When Hf2TiCN2 in Imm2, no. 44 is calculated with GGA-PBE, the formation enthalpy is -1.52 eV/atom.

When cubic perovskite RbZnF3 in Pm-3m (+2% biaxial strain in the (110) plane, other dimensions held) is calculated with GGA-PBEsol (remark: without LO-TO splitting), the highest-frequency Γ mode without LO–TO splitting is 346 cm^-1.

We ran DFT-LDA on Zn2SSe in Cm, no. 8 (sheared by +1.8% between the [001] and [010] axes) (remark: doubtful: the differences between the cells may be largely numerical noise or rounding) and found that its average electron effective mass is 0.13 m₀.

We ran HSE06 hybrid DFT on a freestanding sheet of BiSbSe3 (biaxial in-plane strain ε = +2.4%) (remark: doubtful) and found that its E_vac − E_CBM is 5.37 eV.

When BeHg2S2Se in P3m1, no. 156 is calculated with GGA-PBE, the V/N is 23.6 Å^3/atom.

When NiCu9Al2 in P-3m1 (at 2.5 GPa) is calculated with MACE-MPA-0 (machine-learned potential), the V/N is 12.0 Å^3/atom.

We ran GGA-PBE on zinc-blende CdTe in F-43m (+2% biaxial strain in the (111) plane) and found that its V/N is 37.2 Å^3/atom. Measurements on unstrained CdTe (F-43m) find a volume of 34.01 Å³/atom (diffraction).

We ran r2SCAN meta-GGA on TiTaNbSi6 in P2 and found that its mass density is 6.315 g/cc, its nearest-neighbor distance averaged over all atoms is 2.561 Å, its unit cell dimension a is 4.752 Å, its b lattice parameter is 6.567 Å, its unit-cell parameter c is 4.765 Å and its lattice parameter β (conventional cell) is 119.9 degrees.